DFT results

orthorhombic MnCoGe | SevenNet-l3i5 (machine-learned potential) | average volume per atom 13.0 Å3/atom
PtRu8 [I4/mmm] | DFT (r2SCAN) | average volume per atom 13.7 Å3/atom
C6H4F8N2O6 [P-1], under uniaxial strain of -1% in the [100] direction | r²SCAN+D3(BJ) | average volume per atom 10.4 Å3/atom; vs expt.: unstrained C6H4F8N2O6 (P-1): volume 11.69 Å³/atom (293 K, diffraction)
HgInPS [R3m] | DFT (PBEsol) | average volume per atom 25.4 Å3/atom